DFT results

With RPBE, we obtain for ordered In0.4Ga0.4Al0.2P (R3m, No. 160) (remark: doubtful: it includes the strain energy of another functional's geometry) a formation energy from the elements of -0.34 eV per atom.
Calculations on Ni4AuCuSn2 (R-3m, No. 166) (under biaxial strain of +4.5% in the (0001) plane, other dimensions fixed) with DFT (PBE) yield a calculated band-gap energy of 0.00 eV.
With DFT (PBE), we obtain for Na3V4Au (Pmmn) a formation energy from the elements of 0.68 eV per atom.
With rSCAN, we obtain for Sc2O2Te (I4/mmm, No. 139) (uniaxially strained by +2% along [001]) a calculated direct band gap of 1.829 eV.
With r²SCAN+D3(BJ), we obtain for α-PbO (P4/nmm) (remark: doubtful) a hole effective mass (harmonic mean over directions) of 2.425 m_e.
Calculations on ScBiO2Te (I4mm, No. 107) with MACE-MPA-0 (machine-learned potential) yield a lowest q = 0 optical phonon frequency ν_opt (minus sign if imaginary) of 48.90 1/cm.
Calculations on HgGa2S4 (Ama2) with DFT (PBEsol) yield a hole effective mass (harmonic mean over directions) of 0.394 m_e and an energy relative to the I-4 ordering of 49.31 meV/atom.
Calculations on copper tantalum selenide (P-43m, No. 215) with HSEsol yield a calculated band-gap energy of 2.46 eV. Measurements on it find a band gap of 2.43 eV (powder, optical absorption).
Calculations on HT-clinoenstatite magnesium metasilicate ((010) plane strained biaxially by +1%) with DFT (PBE) yield an average volume per atom of 10.6 Å³ per atom. When unstrained MgSiO3 (Pbca) is measured, the volume is 10.42 Å³/atom (diffraction).
Calculations on PAsO4 (Pnma, No. 62) ((001) plane strained biaxially by -2.4%) with PBE+D3(BJ) (remark: without LO-TO splitting) yield a highest Γ-point phonon frequency of 1204 1/cm.
With SevenNet-0 (machine-learned potential), we obtain for TiO2 (P3221) an average volume per atom of 20.1 Å³ per atom. In experiments on TiO2 (P42/mnm), the volume is 10.40 Å³/atom (diffraction).
Calculations on La2Lu2N3F3 (Pm, No. 6) with DFT (r2SCAN) yield a ρ of 7.655 g/cc, an average nearest-neighbor distance ⟨d_NN⟩ of 2.304 Å, a cell length a of 6.054 Å, a lattice constant b of 3.708 Å, a cell length c of 7.030 Å and a conventional unit-cell parameter β of 92.34 deg.
Calculations on calcium copper titanium oxide (Im-3, No. 204) with DFT (PBEsol) yield a magnetic moment per atom of 0.15 μ_B/atom.
With DFT (PBEsol), we obtain for delafossite PtCoO2 (at 6 GPa) an average volume per atom of 9.9 Å³ per atom.
Calculations on a 2D sheet of ordered In0.5Ga0.5Te with DFT (r2SCAN) yield an average nearest-neighbor distance ⟨d_NN⟩ of 2.693 Å, a thickness between the outermost atoms of 5.276 Å, a cell length a of 4.204 Å and an average distance from the Te site to its 3 nearest neighbors of 2.769 Å.
With DFT (PBEsol), we obtain for hR3-calcium disilicide a density of states N(E) averaged over approximately E_F ± 0.2 eV of 0.250 states/eV per atom and an average electron speed at the Fermi level of 4.069 10⁵ m/s.
Calculations on CdSnMoO6 (P312) with DFT (PBE) yield an average volume per atom of 13.3 Å³ per atom.
Calculations on ordered MgTe0.25Se0.75 (P-43m, No. 215) with PBEsol+D3 yield an average volume per atom of 27.6 Å³ per atom.
Calculations on WGeSi (I4mm, No. 107) with LAK yield a calculated band-gap energy of 0.00 eV.
With optB86b-vdW, we obtain for Sc3Y2N5 (I4/mmm) (on the lattice of Sc3In2N5) a density of states N(E) averaged over approximately E_F ± 0.2 eV of 0.025 states/eV per atom.
With DFT (PBEsol), we obtain for TiSi2GeO8 (P-1, No. 2) (remark: without LO-TO splitting) a highest Γ-point phonon frequency of 856 1/cm.
Calculations on SnSrHf2O6 (P4/mmm, No. 123) (at 12 GPa) with DFT (PBE) yield an average volume per atom of 13.2 Å³ per atom.
Calculations on sodium monoxide (Pnma, No. 62) with DFT (PBE) yield a ρ of 2.504 g/cc, an average nearest-neighbor distance ⟨d_NN⟩ of 2.371 Å, a cell length a of 6.127 Å, a lattice constant b of 3.755 Å, a cell length c of 7.147 Å and a min. NN distance for Na of 2.367 Å. Experimentally, Na2O (Fm-3m) has a density of 2.36 g/cm³.
Calculations on Al6P5As (Cm, No. 8) with GFN1-xTB (tight binding) yield a G_VRH of 24.88 GPa and an isotropic Young's modulus in the Voigt–Reuss–Hill (VRH) scheme of 64.71 GPa.